First-principles data

formula  space group  system  functional  remark  result  expt.
MnFeBr4  -  sheet, +2% uniaxial strain in its plane, at right angles to a shortest lattice vector  r²SCAN  -  ionization energy 5.5 eV  -
trigonal ordered Mg₀.₅Zn₀.₅O  #156  external pressure of 5 GPa  PBE+D3  -  calculated smallest direct gap 1.764 eV  Mg0.5Zn0.5O (alloy, P63mc): band gap = 4.5 eV (film)
orthorhombic ordered W₀.₂₅Mo₀.₇₅S₂  #25  under biaxial strain of +2% in the (010) plane  GFN1-xTB (tight binding)  doubtful: it relaxed to a cell whose proportions differ from the given one's by over 8%  mean electron mass 0.79 m_e  -
tetragonal Ca₂AsVO₆  #87  constrained to the Ca₂SbVO₆ lattice  PBE  -  net moment 0.2 μB/atom  -
monoclinic niobium diantimonide (NbSb₂)  #12  -  WC  -  density of states within about 0.4 eV of the Fermi level 0.258 states/eV per atom  -
tetragonal CuAl₅  #123  -  PBE  -  density 3.535 g/cm³; mean distance to the nearest neighbour 2.733 Å; lattice constant a 2.853 Å; lattice constant c 11.46 Å; mean distance from the Cu site to its 12 nearest neighbours 2.700 Å  -
Ag2CuIn  Pmm2  -  PBEsol  -  elastic Debye temperature 216.4 K  -
orthorhombic Al₇N₂P₃As₂  #44  -  PBEsol  doubtful  hole mass (harmonic mean over directions) 0.366 m_e  -
monoclinic Ti₂PdPtSi₄  #6  -  PBEsol  -  mean distance from the Pt site to its 9 nearest neighbours 2.586 Å  -
NaCl-type rubidium hydride  -  -  PBEsol  -  bulk modulus 13 GPa  bulk modulus = 10 GPa (powder, high-pressure X-ray diffraction)
tetragonal Cd₂MgSe₃  #119  -  HSE06@PBE  -  calculated smallest direct gap 2.023 eV  -
orthorhombic BaLaAu₁₀  #47  -  PBE  -  density of states within about 0.4 eV of the Fermi level 0.412 states/eV per atom  -
alpha-germanium telluride  -  -  LDA  -  shear modulus (Hill average) 35.81 GPa; Young's modulus (Hill average) 86.06 GPa; elastic constant C11 112.8 GPa; elastic constant C12 20.21 GPa; elastic constant C13 28.90 GPa  shear modulus = 20 GPa (resonant ultrasound spectroscopy at room temperature), Young's modulus = 58.5 GPa (rhombohedral, ceramic, 300 K, derived from ultrasonic sound velocities)
gamma-titanium aluminide  #123  external pressure of 3 GPa  PBEsol  -  volume 15 Å³/atom  -
trigonal silver aluminum sulfide (AgAlS₂)  #156  +2% [11̄00] uniaxial strain  PBE+D3(BJ)  -  calculated band gap 1.8 eV  unstrained AgAlS2 (I-42d): band gap = 3.13 eV (single crystal, room-temperature gap)
rhombohedral LaY₃O₆  #146  -  vdW-DF-cx  -  calculated band gap 4.3 eV  -
Mn3AlC  Pm-3m  -  PBE  -  density 6.168 g/cm³; mean distance to the nearest neighbour 2.057 Å; lattice constant a 3.800 Å; mean distance from the Al site to its 12 nearest neighbours 2.687 Å  a = 3.87 Å (cubic, fcc metal sublattice with interstitial C)
monoclinic HfNiGe₂Si₂  #5  constrained to the TiNiGe₂Si₂ lattice  PBE  -  calculated band gap 0.0 eV  -
orthorhombic ordered W₀.₇₅Mo₀.₂₅S₁.₅Se₀.₅  #44  under biaxial strain of -2% in the (010) plane  LDA  -  hole mass (harmonic mean over directions) 0.812 m_e; energy relative to the unstrained cell 13.48 meV/atom; mean in-plane stress, positive in tension -6.315 GPa  -
cubic rubidium cadmium fluoride (RbCdF₃)  #221  (110)-plane biaxial strain: -2.25%, cell clamped out of plane  WC  -  energy relative to the unstrained cell 8.531 meV/atom; mean in-plane stress, positive in tension -3.668 GPa  -
anatase titanium dioxide  -  -  LDA  -  calculated band gap 2.1 eV  band gap = 3.2 eV (anatase)
InGa2Al3N6  P3m1  -0.8% biaxial strain in the (10-10) plane  PBE  doubtful  mean electronic relative permittivity 5.545; long-wavelength refractive index (mean over directions) 2.355  -
hexagonal ordered W₀.₅Mo₀.₅S₂  #187  -  HSE03  -  calculated smallest direct gap 1.900 eV  W0.5Mo0.5S2 (alloy, P63/mmc): smallest direct gap = 1.85 eV (photoluminescence)
GaAlN2  P3m1  -  LDA  -  volume 11 Å³/atom  -
monoclinic CdZn₅S₃Se₃  #8  under biaxial strain of +1.5% in the (100) plane  LDA  -  calculated smallest direct gap 1.060 eV  -
cubic perovskite lead zirconate  -  -  HSE06  -  calculated band gap 3.5 eV  -
cubic perovskite potassium niobate  -  -  HSE03  -  calculated smallest direct gap 3.096 eV  -
SrGa2  P6/mmm  -  r²SCAN  -  volume 26 Å³/atom  -
tetragonal LaGaAs  #119  (100)-plane biaxial strain: -3%, cell clamped out of plane  PBE+D3(BJ)  -  density of states within about 0.2 eV of the Fermi level 0.270 states/eV per atom; energy relative to the unstrained cell 23.00 meV/atom; mean in-plane stress, positive in tension -5.734 GPa  -
orthorhombic potassium monofluorophosphate (K₂PO₃F)  #62  +2.4% [100] uniaxial strain  PBEsol  -  calculated smallest direct gap 4.523 eV  -
triclinic ordered ZrBr₂.₅Cl₁.₅  #1  under biaxial strain of -1.2% in the (010) plane  LDA  -  mean electron mass 2.64 m_e  -
rhombohedral CrMoC₂  #166  -  SevenNet-l3i5 (machine-learned potential)  -  volume 10 Å³/atom  -